DFT results

Cl6 Cs2 Ir1 Na1 (space group Fm3̄m, #225), +0.8% uniaxial strain parallel to [110]; DFT-PBEsol; atomic volume 26.7 Å³/atom
Ca3 F2 Ge1 (space group Cmcm, #63); DFT-PBEsol; heat of formation -2.23 eV/atom
CaRuAl2 (space group P4/mmm); DFT-HSE06; atomic volume 18.1 Å³/atom
KO (dipotassium peroxide) (space group P6₃/mmc, #194); DFT (LDA); heat of formation -1.33 eV/atom [experiment: K2O2 (Cmce): formation enthalpy = -495.8 kJ/mol, or -1.285 eV/atom (298 K)]
La1 O6 Ru1 Sr2 (space group P1̄, #2); DFT (LDA) (remark: not the ground state); max. atomic spin moment ms 1.911 μB
Ag2CuGeS4 (space group I-4); PET-OMat-S (machine-learned potential); minimum optical phonon frequency ω_min at the Γ point (imaginary modes negative) 43.06 cm⁻¹
WIr (space group P4/mmm); r²SCAN+rVV10; atomic volume 14.8 Å³/atom [experiment: WIr (Pmma): volume = 14.78 Å³/atom (diffraction)]
CuAl2-type iron digermanide; DFT-r2SCAN; lattice parameter a 5.928 Å; c-axis lattice parameter 4.909 Å; volumetric mass density 7.745 g/cm³; mean nearest-neighbour distance 2.523 Å; shortest Fe nearest-neighbour distance 2.454 Å; longest Fe bond length in the first coordination shell 2.557 Å [experiment: a = 5.899 Å (CuAl2 type), density = 7.7 g/cm³ (tetragonal)]
L12 TaIr3 (space group Pm-3m); DFT (LDA); atomic volume 14.3 Å³/atom [experiment: volume = 14.70 Å³/atom (diffraction)]
GaNbO₄ (gallium orthoniobate) (space group F4̄3m, #216), +1.5% uniaxial strain parallel to [110]; DFT-r2SCAN; theoretical VBM–CBM gap 5.60 eV
AgCu2AsTe4 (space group I-42m), -1.6% biaxial strain in the (001) plane; optB88-vdW; density of states within about 0.2 eV of the Fermi energy 0.308 states/eV per atom
Ca4 O1 S3 (space group Pmn2₁, #31), +1.2% shear, axes [100] and [010]; PBE0 (remark: without LO-TO splitting); highest optical phonon frequency at Γ 379 cm⁻¹